Simulation summary

B19 NiTi (Pmma)
functional: DFT-HSE06
V/N: 13.4 Å³ per atom
lab value: NiTi (P21/m): volume = 13.70 Å³/atom (diffraction)

monoclinic HfPtS$_3$Se (Cm)
functional: TM
remark: doubtful: it includes the strain energy of another functional's geometry
enthalpy of formation: -0.92 eV atom⁻¹

Ga2PAs (P3m1), +2.25% shear strain between [11-20] and [1-100]
functional: DFT-HSE06
lowest q = 0 optical phonon frequency ν$_{opt}$ (minus sign if imaginary): 43.08 1/cm

Nb4Au3 (P6/mmm)
functional: PET-OMat-S (machine-learned potential)
V/N: 18.2 Å³ per atom

rhombohedral ordered Ge$_{0.6}$Si$_{0.4}$ (R$\bar{3}$m), (0001) biaxial strain, ε$_∥$ = +4.5%, ε$_⊥$ = 0
functional: DFT-PBEsol
remark: without LO-TO splitting
highest Γ-point phonon frequency: 413 1/cm

monoclinic MgNa$_2$Te$_4$Ti (P2/m)
functional: DFT-r2SCAN
V/N: 27.9 Å³ per atom

orthorhombic AgKSe (Cmcm)
functional: PET-OMat-S (machine-learned potential)
remark: without LO-TO splitting
highest Γ-point phonon frequency: 235 1/cm

monoclinic ordered In$_{0.25}$Ga$_{0.5}$Al$_{0.25}$P$_{0.75}$Sb$_{0.25}$ (Cm)
functional: DFT-HSE06
enthalpy of formation: -0.38 eV atom⁻¹

hexagonal O$_2$SnZn (P6$_3$mc)
functional: r2SCAN+rVV10
lowest q = 0 optical phonon frequency ν$_{opt}$ (minus sign if imaginary): 15.86 1/cm

TiCu2Al (Fm-3m), -1.5% uniaxial strain along [110]
functional: DFT (LDA)
density of states N(E) averaged over approximately E$_F$ ± 0.2 eV: 0.404 states/eV per atom
avg. Fermi velocity v$_F$: 5.126 10⁵ m/s
E$_{strained}$ − E$_{unstrained}$: 1.463 meV per atom
uniaxial stress (tension positive): -2.561 GPa

rhombohedral Mg$_2$Pb$_3$ (R$\bar{3}$m), [0001]–[11$\bar{2}$0] shear strain: +3.6%
functional: rVV10
remark: doubtful
density of states N(E) averaged over approximately E$_F$ ± 0.2 eV: 0.492 states/eV per atom

tetragonal ordered Ge$_{0.25}$Si$_{0.75}$ (P$\bar{4}$m2), [100]–[001] shear strain: +4.5%
functional: OFR2
E$_{strained}$ − E$_{unstrained}$: 9.790 meV per atom
σ$_{shear}$: 3.415 GPa

Ga3Ge (Fm-3m)
functional: DFT-HSE06
remark: doubtful: the k-mesh, or the interpolation on it, may be too coarse
density of states N(E) averaged over approximately E$_F$ ± 0.2 eV: 0.492 states/eV per atom
avg. Fermi velocity v$_F$: 9.374 10⁵ m/s

HfAu4 (I4/m)
functional: MACE-MPA-0 (machine-learned potential)
G$_{VRH}$: 34.07 GPa
E$_{Hill}$: 95.21 GPa
elastic constant C$_{11}$: 193.0 GPa
elastic constant C$_{12}$: 133.9 GPa
elastic constant C$_{13}$: 139.2 GPa
elastic constant C$_{33}$: 179.6 GPa

tetragonal LiO (P4$_2$/mnm), (001) in-plane biaxial strain of -2%
functional: DFT-HSE06
calculated bandgap: 5.52 eV
lab value: unstrained LiO (P63/mmc): optical gap = 3.0 eV (powder, 295 K, UV/Vis diffuse reflectance)

rhombohedral Cd$_4$S$_5$Te$_2$Zn$_3$ (R3m)
functional: r2SCAN+rVV10
V/N: 24.9 Å³ per atom

tetragonal O$_5$PbSr$_4$ (I4)
functional: DFT-PBEsol
elastic constant C$_{33}$: 156.6 GPa
elastic constant C$_{44}$: 46.33 GPa
Poisson's ratio (Voigt–Reuss–Hill average): 0.259
v$_L$ (polycrystal): 5.042 km/s
isotropic aggregate V$_S$: 2.876 km/s
Debye temperature derived from elastic moduli: 370.5 K

cubic AgMgPtZr (F$\bar{4}$3m)
functional: DFT (LDA)
enthalpy of formation: -0.61 eV atom⁻¹

tetragonal CuIn$_2$Pd$_3$ (P4/mmm)
functional: DFT-PBEsol
density of states N(E) averaged over approximately E$_F$ ± 0.2 eV: 0.387 states/eV per atom
elastic constant C$_{11}$: 140.8 GPa
elastic constant C$_{12}$: 152.9 GPa
elastic constant C$_{13}$: 155.5 GPa
elastic constant C$_{33}$: 162.8 GPa
elastic constant C$_{44}$: 61.39 GPa

ZrIn2Al (I4/mmm)
functional: PET-OMat-S (machine-learned potential)
remark: without LO-TO splitting
highest Γ-point phonon frequency: 258 1/cm

monoclinic ordered Cs$_{0.5}$Rb$_{0.5}$AsH (Cm)
functional: r2SCAN+D4
V/N: 27.4 Å³ per atom

tetragonal AsB$_5$N$_4$ (I$\bar{4}$)
functional: PET-MAD-S 1.6+D3(BJ) (machine-learned potential)
lowest q = 0 optical phonon frequency ν$_{opt}$ (minus sign if imaginary): 391.4 1/cm
mean κ$_{lat}$ (T = 300 K): 71.45 W/(m·K)
basal-plane (⊥ c) lattice thermal conductivity at T = 300 K: 70.82 W/(m·K)
lattice contribution to the c-axis thermal conductivity at 300 K: 72.71 W/(m·K)
average lattice thermal conductivity of the isotopically pure crystal at 300 K: 75.23 W/(m·K)

LiLa2CuO2Te2 (P-4m2)
functional: r2SCAN+D4
V/N: 20.6 Å³ per atom

InGaN2 (P3m1), at 1.5 GPa
functional: WC
V/N: 13.3 Å³ per atom

cubic F$_2$Pb (Fm$\bar{3}$m)
functional: DFT-r2SCAN
remark: without LO-TO splitting
highest Γ-point phonon frequency: 254 1/cm
lab value: highest zone-centre phonon = 257 cm⁻¹ (300 K, Raman scattering)

TaWS3Te (P3m1)
functional: SCAN+rVV10
V/N: 20.3 Å³ per atom

cubic CoFeRhSi (F$\bar{4}$3m)
functional: DFT-HSE06
V/N: 12.4 Å³ per atom

trigonal Ca$_3$Se$_2$Te (P$\bar{3}$m1)
functional: SCAN
harmonic average of the effective mass of holes over crystal directions: 0.451 m_0

TiPdAl (P-62m)
functional: DFT-r2SCAN
electron-phonon resistivity at 300 K: 80.2 μΩ-cm

monoclinic As$_3$Nb$_3$PSb$_2$Ta$_3$ (C2), (001) in-plane biaxial strain of -1.5%
functional: DFT-r2SCAN
cell length a: 4.918 Å
length of lattice vector b: 11.71 Å
lattice parameter c: 7.885 Å
D$_{calc}$: 10.14 g/cm^3
average nearest-neighbor distance: 2.592 Å
minimum distance from Nb to its nearest neighbors: 2.589 Å

rhombohedral Al$_2$Ga$_3$In$_2$P$_7$ (R3m)
functional: PET-MAD-S 1.6 (machine-learned potential)
V/N: 21.8 Å³ per atom

orthorhombic Ir$_2$Mn (Cmmm)
functional: DFT-HSE06
density of states N(E) averaged over approximately E$_F$ ± 0.2 eV: 0.700 states/eV per atom
electron spin polarization in an energy window around E$_F$: 30.55 %
maximum site-projected spin moment: 4.070 μB